Computed values

Mo1 Se4 Ta1, neutral missing selenium atom (next to 2 Mo and 1 Ta) in a sheet, 36-atom cell by DFT-PBE (remark: doubtful) → density of states within about 0.4 eV of the Fermi level 0.439 states/eV per atom
Nb2Cr2CN (P21/m) by DFT-PBEsol → calculated band gap 0.00 eV
hexagonal ordered Ta0.5Nb0.5C(11-20) (P-6m2), 7.6 Å film by DFT-PBEsol → work function 3.55 eV
Al1 N1, neutral interstitial aluminum, 48-atom cell by DFT-PBEsol (remark: doubtful: the moment doesn't fit the electron count, so bands are partly filled on this k-mesh) → calculated widest gap near the Fermi level 2.030 eV, calculated gap between filled and empty levels 0.000 eV [measured: undoped Al1 N1 (P63mc): band gap = 6.0 eV (direct)]
hexagonal B1 C1 Li1(11-20) (P63/mmc), 5.5 Å film by DFT-r2SCAN (remark: doubtful: it includes the strain energy of another functional's geometry) → surface energy 2.79 J/m2
As1 In1, slab cut parallel to the (110) plane, about 13 Å thick by PBE0@PBE → ionization potential 5.54 eV
monoclinic Al1 Ga2 N6 Sc3 (C2/m), neutral missing scandium atom (site 2 of 2), 36-atom cell, from the pure elements by PET-MAD-S 1.6+D3(BJ) (machine-learned potential) → formation energy 9.40 eV
Cd3Hg3Be2Zn4S12 (Cm) by DFT-r2SCAN → volume 21.5 Å³/atom
monoclinic Bi1 Sb1 Se3(010) (Cc), 7.5 Å film by HSE06@PBE → ionization potential 5.57 eV
monoclinic O4 Ta1 Y1 (P21) by DFT-PBEsol → electron effective mass 1.37 m_e
orthorhombic Al2 Ga5 In1 P6 Sb2 (Fmm2) by SCAN → hole mass (harmonic mean over directions) 0.199 m_e
trigonal Au5 Cu1 Sn6(10-10) (P-3m1), 7.5 Å film by DFT-PBEsol → surface energy 0.77 J/m2
rock-salt TiC(110) (Fm-3m), 10.7 Å film by DFT-PBE → surface energy 3.60 J/m2 [measured: TiC (Fm-3m): mean surface energy = 1.19 J/m² (face)]
L12 AuAg3(111), 4.7 Å film by EAM (force field) → surface energy 0.93 J/m2
rhombohedral F3 Ga1 (R-3c) by DFT-PBEsol (remark: doubtful: it includes the strain energy of another functional's geometry) → formation energy -2.67 eV/atom [measured: formation enthalpy = -1160 kJ/mol (298 K, thermochemical tables)]
tetragonal Ga2 Ni1 Pt1(110) (P4/mmm), 8.5 Å film by MACE-MPA-0 (machine-learned potential) → surface energy 0.59 J/m2